{"compound": "gadolinium silver germanide Gd3Ag4Ge4", "space_group": "Immm", "method": "PBE+U", "cell parameter a [angstrom]": 4.388, "unit cell dimension b [angstrom]": 7.160, "lattice constant c [angstrom]": 14.64, "measured": "a = 4.34, b = 7.07, c = 14.49 Å (orthorhombic, single crystal, single-crystal structure determination, on the paper's own axes)"}
{"compound": "vanadium tungsten molybdenum silicide VWMo2Si8", "space_group": "I-4m2", "method": "PET-OMAD-S (machine-learned potential)", "elastic constant C44 [GPa]": 165.8}
{"compound": "gallium monotelluride (GaTe)", "system": "two-dimensional crystal", "method": "RPBE", "E_vac − E_CBM [eV]": 3.63}
{"compound": "FeMnCuNi", "space_group": "Pmmm", "method": "GGA-PBE", "remark": "not the ground state", "calculated band gap [eV]": 0.00}
{"compound": "sodium lithium niobium oxide NaLiNb2O6", "space_group": "R3", "method": "GW (G₀W₀@PBE)", "calculated direct band gap [eV]": 4.765}
{"compound": "MoVB2", "space_group": "I41md", "method": "GGA-PBE", "density [g/cc]": 7.171, "mean nearest-neighbor separation [angstrom]": 2.057, "cell parameter a [angstrom]": 3.066, "lattice constant c [angstrom]": 16.61, "avg. NN distance at the V site (7 neighbors) [angstrom]": 2.299}
{"compound": "zirconium molybdenum nitride ZrMoN2", "space_group": "R-3m", "system": "biaxially strained by -0.75% in the (10-10) plane", "method": "GGA-PBE", "strain along the (10-10) plane normal [%]": 0.846}
{"compound": "AgHSSr", "space_group": "P4/nmm", "method": "SevenNet-0 (machine-learned potential)", "remark": "doubtful: it relaxed to a cell whose proportions differ from the given one's by over 8%", "E_form [eV atom⁻¹]": -0.80}
{"compound": "hafnium germanate (HfGeO4)", "space_group": "Cmmm", "method": "GGA-PBE", "K0 [GPa]": 208, "measured": "HfGeO4 (I41/a): bulk modulus 242 GPa"}
{"compound": "diamond-cubic germanium", "method": "r²SCAN", "G_Hill [GPa]": 55.18, "E_Hill [GPa]": 132.3, "elastic constant C11 [GPa]": 127.9, "elastic constant C12 [GPa]": 45.93, "elastic constant C44 [GPa]": 67.35, "measured": "shear modulus 54.5 GPa (isotropic aggregate from single-crystal data), Young's modulus 131.9 GPa (298 K), C11 128.5 GPa (300 K), C12 48.3 GPa (single crystal, 298 K), C44 68.3 GPa (single crystal, 300 K)"}
{"compound": "ordered Zn0.5Hg0.5S", "space_group": "P-4m2", "system": "uniaxial [100] strain of -0.75%", "method": "GGA-PBE", "remark": "without LO-TO splitting", "maximum zone-center phonon frequency (no LO-TO splitting) [cm-1]": 294}
{"compound": "Bi2Br2ClI3", "system": "two-dimensional crystal", "method": "HSEsol", "calculated band gap [eV]": 3.44}
{"compound": "yttrium vanadium boride Y2V17B3", "space_group": "R-3m", "method": "GGA-PBE", "largest on-site spin moment [μB]": 0.000}
{"compound": "chalcopyrite CuGaSe2", "space_group": "I-42d", "system": "+1.5% biaxial strain in the (001) plane", "method": "LDA", "volume [Å³/atom]": 21.2, "measured": "unstrained CuGaSe2 (I-42d): volume 21.76 Å³/atom (293 K, diffraction)"}
{"compound": "Fe-Pt-Ni compound Fe2PtNi2", "space_group": "Cm", "system": "biaxially strained by +1.5% in the (001) plane", "method": "GGA-PBEsol", "magnetization M [Bohr magnetons per atom]": 1.39}
{"compound": "aluminum orthotantalate (AlTaO4)", "space_group": "C2/m", "system": "biaxially strained by -2.4% in the (001) plane", "method": "GGA-PBE", "me* [m_e]": 1.17}
{"compound": "half-Heusler AuScSn", "system": "uniaxial [001] strain of +3%", "method": "r²SCAN", "volume [Å³/atom]": 22.7, "measured": "unstrained AuScSn (F-43m): volume 22.04 Å³/atom (diffraction)"}
{"compound": "Ge2SiC", "space_group": "P3m1", "system": "-1.5% biaxial strain in the (0001) plane", "method": "GFN1-xTB (tight binding)", "mean density of states in a window of roughly ±0.2 eV centred on EF [states/eV per atom]": 0.159, "⟨vF⟩ [10⁵ m/s]": 2.769, "energy difference ΔE with respect to the unstrained lattice [meV/atom]": 4.303, "average in-plane normal stress (+ tensile, − compressive) [GPa]": -2.439}
{"compound": "magnesium lead oxide MgPbO2", "system": "two-dimensional crystal, isotropic in-plane strain of +1%", "method": "HSE06@PBE", "calculated band gap [eV]": 3.03}
{"compound": "ordered Cd0.5Zn0.5O", "space_group": "P3m1", "method": "WC", "lowest zone-centre optic mode frequency (negative when imaginary) [cm-1]": 37.69}
{"compound": "ordered In0.5Ga1.5O3", "space_group": "Cm", "method": "HSE06@PBE", "calculated band gap [eV]": 3.28, "measured": "In0.5Ga1.5O3 (alloy): band gap 4.55 eV (PLD film)"}
{"compound": "gadolinium oxyselenide (Gd2O2Se)", "space_group": "P-3m1", "system": "uniaxial [0001] strain of +0.75%", "method": "GGA-PBEsol", "remark": "without LO-TO splitting", "maximum zone-center phonon frequency (no LO-TO splitting) [cm-1]": 426}
{"compound": "Ga2AlAs3", "space_group": "P3m1", "method": "PET-MAD-S 1.6 (machine-learned potential)", "E_form [eV atom⁻¹]": -0.50}
{"compound": "Al2GaNP2", "space_group": "P3m1", "method": "GGA-PBE", "K0 [GPa]": 95}